AlDyO₃ perovskite
functional: r²SCAN+rVV10
remark: 4f moments left out
net magnetic moment: 0.00 μB/atom

ScTe [Fm-3m]
functional: r²SCAN+rVV10
volume: 25.1 Å³/atom
experiment: ScTe (P63/mmc): volume = 24.71 Å³/atom (293 K, diffraction)

orthorhombic Y₂AlGe₃ (yttrium aluminum germanide) [No. 62]
functional: PBEsol
density: 5.73 g/cm³
energy above competing phases: 1 meV/atom
states at Fermi level: 0.42 per eV per atom

hexagonal CsTaS₃ (cesium tantalum sulfide) [No. 186], start: r²SCAN
functional: G0W0 from r²SCAN
least direct gap by G0W0 from r2SCAN: 1.49 eV
excess of the least direct gap over the band gap by G0W0 from r2SCAN: 0.00 eV